Calculations on β-NaS [P63/mmc] with GGA-PBE yield a computed electronic band gap of 1.30 eV.
Calculations on K2BiSbTe4 [C2/m] with LDA (remark: doubtful: it includes the strain energy of another functional's geometry) yield a formation energy from the elements of -0.56 eV atom⁻¹.
Calculations on ordered Sc0.5In0.5N [P4/mmm] with GW (G₀W₀@PBE) yield a computed lowest direct bandgap of 1.046 eV.
Experimentally, unstrained Sr2SnO4 (Cmce) has an optical gap of 4.6 eV (roughly, at an unstated temperature, by optical absorption). Calculations on strontium orthostannate [I4/mmm] (using the Sr2MoO4 cell parameters) with GGA-PBE yield a computed electronic band gap of 3.64 eV.
With optB86b-vdW, we obtain for hexagonal diamond Si [P63/mmc] (+3% biaxial strain in the (0001) plane) a minimum optical phonon frequency ω_min at the Γ point (imaginary modes negative) of 98.37 cm^-1.
As measured, unstrained CaS (Fm-3m) has a static permittivity of 9.3. Calculations on rock-salt calcium sulfide (under biaxial strain of -1.2% in the (111) plane) with GGA-PBE yield a static dielectric constant ε_0 of 11.8.
Calculations on LiErTa [P63/mmc] with GGA-PBE yield a density of 9.344 g cm⁻³, an average nearest-neighbor distance of 2.729 Å, a lattice parameter a of 5.168 Å, a c of 5.457 Å and an average distance from the Er site to its 11 nearest neighbors of 3.099 Å.
Calculations on Na3Li3MnO4 [P63mc] with r²SCAN yield a computed k-mesh bandgap (can be wider than the actual bandgap, values under 0.1 eV given as 0) of 1.75 eV.
Calculations on Zr2CoCu [Pm] with GGA-PBEsol yield a shortest Co–neighbor distance in the first coordination shell of 2.576 Å and a longest Co–neighbour distance in the first coordination sphere of 2.748 Å.
With r2SCAN+D3(BJ), we obtain for ordered WS0.25Se1.5Te0.25 [Cm] (under biaxial strain of -0.75% in the (100) plane) a longest W–neighbour distance in the first coordination sphere of 2.702 Å and a relative change in the (100) interplanar spacing of 0.330 %.
As measured, unstrained CdTe (F-43m) has a highest zone-centre phonon of 141 cm⁻¹ (Raman scattering). With r²SCAN, we obtain for zinc-blende CdTe [F-43m] (+3% biaxial strain in the (111) plane) (remark: without LO-TO splitting) an ω_max(Γ) of 132 cm^-1.
Calculations on Li3SrAlTe4 [P-43m] with SevenNet-0+D3(BJ) (machine-learned potential) yield a polycrystalline shear modulus in the Voigt-Reuss-Hill approximation of 10.25 GPa, a Young's modulus (Voigt–Reuss–Hill average) of 27.22 GPa, a second-order elastic constant C11 of 44.22 GPa, a second-order elastic constant C12 of 17.59 GPa, a second-order elastic constant C44 of 8.59 GPa and a Poisson's ratio (Voigt–Reuss–Hill average) of 0.329.
In the lab, NbC (Fm-3m) shows a C44 of 150 GPa (rock salt, single crystal). Calculations on rock-salt niobium carbide [Fm-3m] with LDA yield a second-order elastic constant C44 of 182.0 GPa.
When ZrP (Fm-3m) is measured, the volume is 18.30 Å³/atom (diffraction). With LDA, we obtain for rock-salt zirconium monophosphide an average volume per atom of 17.6 Å3/atom.
With GFN1-xTB (tight binding), we obtain for In2Ga5AlN8 [P3m1] (-0.8% biaxial strain in the (0001) plane) a strain-induced change in total energy of 1.027 meV per atom and a mean in-plane stress (negative in compression) of -1.505 GPa.
Calculations on Li2FeNi3O8 [R-3m] (uniaxial strain ∥ [0001]: +1.5%) with GGA-PBEsol (remark: doubtful) yield a strain-induced change in total energy of 1.304 meV per atom and an axial stress under uniaxial loading (tensile positive) of 3.322 GPa.
With GGA-PBE, we obtain for Ag2Ga [P-62m] (at 6 GPa) a computed electronic band gap of 0.00 eV.
With GGA-PBEsol, we obtain for Li2TaAsO6 [R3] a density of 6.339 g cm⁻³, an average nearest-neighbor distance of 1.882 Å, a lattice parameter a of 5.017 Å, a c of 13.18 Å and an average distance from the As site to its 6 nearest neighbors of 1.844 Å.
With GGA-PBEsol, we obtain for PbSi2Ge3 [Cm] (under biaxial strain of +1.5% in the (100) plane) a longest Pb–neighbour distance in the first coordination sphere of 2.714 Å and a relative change in the (100) interplanar spacing of -1.371 %.
Calculations on LaTeCl [P4/nmm] (-3.6% uniaxial strain along [110], other dimensions held) with SCAN yield a computed electronic band gap of 0.84 eV.
With GGA-PBEsol, we obtain for Rb2TlBiCl6 [Fm-3m] a formation energy from the elements of -1.40 eV atom⁻¹.
Calculations on PbZnSe2 [P-6m2] with LDA yield an average volume per atom of 28.8 Å3/atom.
With HSE, we obtain for AlBN2 [Pmma] a computed electronic band gap of 3.58 eV.
Measurements on ZrH2 (I4/mmm) find a density of 5.6 g/cm³ (298 K). Calculations on delta-ZrH2 [Fm-3m] with GGA-PBE yield a density of 5.573 g cm⁻³, an average nearest-neighbor distance of 2.082 Å, a lattice parameter a of 4.808 Å and an average distance from the Zr site to its 8 nearest neighbors of 2.082 Å.
With GGA-PBEsol, we obtain for TlAg2I3 [Cmcm] a transverse acoustic velocity v_T in polycrystalline form of 1.058 km/s and a Debye temperature from elastic constants of 108.0 K.
With GGA-PBEsol, we obtain for PtNi3Ge4 [Pm] (under biaxial strain of +0.75% in the (100) plane) a lattice parameter a of 5.354 Å, a b-axis length of 3.535 Å, a c of 5.911 Å, a density of 9.820 g cm⁻³, an average nearest-neighbor distance of 2.366 Å and a shortest Ni–neighbor distance in the first coordination shell of 2.303 Å.
With LDA, we obtain for CoPd2Si6 [Immm] a formation energy from the elements of -0.42 eV atom⁻¹.
With PBE+U, we obtain for ordered Ba0.25Sr0.75CrO3 [P1] a formation energy from the elements of -2.57 eV atom⁻¹.
Calculations on Mg2HfGeO6 [R3] (under biaxial strain of +0.75% in the (0001) plane) with GGA-PBE (remark: doubtful) yield a hole eff. mass (directional harmonic avg.) of 1.198 m_0.
Experimentally, unstrained LiZnN (F-43m) has a band gap of 1.98 eV (photoacoustic spectroscopy). With GGA-PBEsol, we obtain for half-Heusler lithium zinc nitride (under biaxial strain of +0.8% in the (110) plane) a computed lowest direct bandgap of 0.603 eV.
Calculations on MnAs2O6 [P-31m] with r²SCAN yield a highest spin magnetic moment among all atomic sites of 4.486 μ_B.
Calculations on ordered TlCl0.5I0.5 [R-3m] (using the K2ClI cell parameters) with MACE-MPA-0 (machine-learned potential) yield a minimum optical phonon frequency ω_min at the Γ point (imaginary modes negative) of 28.21 cm^-1.